Simulation summary

full-Heusler LiPd$_{2}$Ge, gold-on-palladium substitution, site fraction 1/16 by r2SCAN -> unit cell dimension a 6.047 Å, average distance from the dopant site to its 8 nearest neighbors 2.640 Å, change in average atomic volume 0.955 %
moganite (silica) by PBEsol -> unit cell dimension a 13.90 Å, lattice constant b 4.929 Å, cell parameter along the c axis 8.795 Å, ∠(a, c) of the conventional cell 128.9 °
TaS2 (R-3m), As substituting for S (site 1 of 2), 1 in 16 by PBE+D3(BJ) -> unit cell dimension a 3.334 Å, cell parameter along the c axis 35.34 Å, average distance from the dopant site to its 3 nearest neighbors 2.600 Å, change in average atomic volume 0.287 %
monoclinic AuTlI$_{4}$ (P2$_{1}$/c, #14) by rev-vdW-DF2 -> unit cell dimension a 8.230 Å, lattice constant b 4.939 Å, cell parameter along the c axis 13.90 Å, ρ$_{calc}$ 6.240 g cm⁻³, mean NN distance 2.806 Å, ∠(a, c) of the conventional cell 121.1 °
monoclinic LuTaO$_{4}$ (lutetium tantalate) (P2/c, #13), lanthanum-on-lutetium substitution, site fraction 1/4 by PBE (remark: doubtful: this method may have relaxed the cell to another structure than the given one) -> unit cell dimension a 5.097 Å, lattice constant b 5.696 Å, cell parameter along the c axis 5.320 Å, average distance from the dopant site to its 6 nearest neighbors 2.414 Å, change in average atomic volume 1.948 %
trigonal InGa$_{3}$Te$_{4}$ (P3m1, #156) by PBE+D3(BJ) -> unit cell dimension a 4.126 Å, cell parameter along the c axis 16.89 Å
monoclinic Ga$_{2}$Al$_{2}$AsSb$_{3}$ (Pm, #6) by r2SCAN -> unit cell dimension a 7.390 Å, lattice constant b 4.268 Å, cell parameter along the c axis 7.393 Å
monoclinic Ga$_{4}$AsSb$_{3}$ (Cm, #8) by r2SCAN -> unit cell dimension a 14.10 Å, lattice constant b 4.263 Å, cell parameter along the c axis 7.371 Å, ρ$_{calc}$ 5.475 g cm⁻³, mean NN distance 2.557 Å, ∠(a, c) of the conventional cell 100.1 °
cubic barium chloride (Fm$\bar{3}$m, #225), calcium-on-barium substitution, site fraction 1/8 by r2SCAN -> unit cell dimension a 7.260 Å, average distance from the dopant site to its 8 nearest neighbors 3.007 Å, change in average atomic volume -2.971 %
orthorhombic SnSi$_{3}$CGe$_{3}$ (Pmm2, #25) by r2SCAN -> unit cell dimension a 3.756 Å, lattice constant b 7.708 Å, cell parameter along the c axis 5.348 Å
Ca3Ag3P2As (P31m) by PBEsol -> unit cell dimension a 6.986 Å, cell parameter along the c axis 4.193 Å
trigonal HgZn$_{3}$S$_{3}$Se (P3m1, #156), gallium-on-mercury substitution, site fraction 1/4 by PBE -> unit cell dimension a 3.944 Å, cell parameter along the c axis 13.27 Å, average distance from the dopant site to its 4 nearest neighbors 2.488 Å, change in average atomic volume -0.534 %
C15 ZrV2 (Fd-3m), Ti substituting for Zr, 25% Ti by r2SCAN -> unit cell dimension a 7.286 Å, average distance from the dopant site to its 16 nearest neighbors 3.009 Å, change in average atomic volume -2.023 %
trigonal SnPtSe$_{4}$ (P$\bar{3}$m1, #164) by rVV10 -> unit cell dimension a 3.883 Å, cell parameter along the c axis 11.13 Å
MoSSe (Cm) by PBE+D3(BJ) -> unit cell dimension a 25.46 Å, lattice constant b 3.210 Å, cell parameter along the c axis 5.556 Å, ∠(a, c) of the conventional cell 102.5 °
tetragonal thallium indium ditelluride (I4/mcm, #140) by PBE -> unit cell dimension a 8.713 Å, cell parameter along the c axis 7.315 Å, ρ$_{calc}$ 6.870 g cm⁻³, mean NN distance 3.060 Å, average distance from In to its 4 nearest neighbors 2.861 Å; vs observed: a = 8.494, c = 7.181 Å (diffraction)
orthorhombic PtCu$_{3}$Al$_{8}$ (C222, #21) by PBEsol -> unit cell dimension a 4.908 Å, lattice constant b 8.483 Å, cell parameter along the c axis 8.592 Å
rhombohedral GaAlNAs (R3m, #160) by r2SCAN -> unit cell dimension a 3.590 Å, cell parameter along the c axis 17.82 Å, ρ$_{calc}$ 4.647 g cm⁻³, mean NN distance 2.058 Å, shortest interatomic distance 1.871 Å
BaInBO3F2 (P-62c), Zn substituting for B, 1 in 6 by PBEsol -> unit cell dimension a 5.087 Å, cell parameter along the c axis 9.571 Å, average distance from the dopant site to its 3 nearest neighbors 1.815 Å, change in average atomic volume 2.162 %
cubic GaIn$_{3}$N$_{4}$ (P$\bar{4}$3m, #215) by PBEsol -> unit cell dimension a 4.856 Å
orthorhombic ruthenium diboride, nitrogen-on-boron substitution, site fraction 1/16 by PBEsol -> unit cell dimension a 2.842 Å, lattice constant b 4.607 Å, cell parameter along the c axis 4.079 Å, average distance from the dopant site to its 3 nearest neighbors 1.539 Å, change in average atomic volume 0.553 %
GaSb (gallium antimonide), film with its surfaces parallel to the (10$\bar{1}$0) planes, slab thickness of about 11 Å by PBEsol -> unit cell dimension a 4.307 Å, lattice constant b 7.099 Å, mean NN distance 2.619 Å, thickness between the outermost atoms 9.293 Å
triclinic Na$_{7}$Al$_{3}$O$_{8}$ (P$\bar{1}$, #2) by r2SCAN -> unit cell dimension a 5.836 Å, lattice constant b 7.929 Å, cell parameter along the c axis 11.27 Å; vs observed: a = 7.972, b = 5.851, c = 11.272 Å (X-ray diffraction, on the paper's own axes)
orthorhombic IrCuAl$_{2}$ (Cmme, #67), iron-on-aluminum substitution (12-fold site), site fraction 1/16 by PBE -> unit cell dimension a 5.088 Å, lattice constant b 8.187 Å, cell parameter along the c axis 5.224 Å, average distance from the dopant site to its 12 nearest neighbors 2.698 Å, change in average atomic volume -0.222 %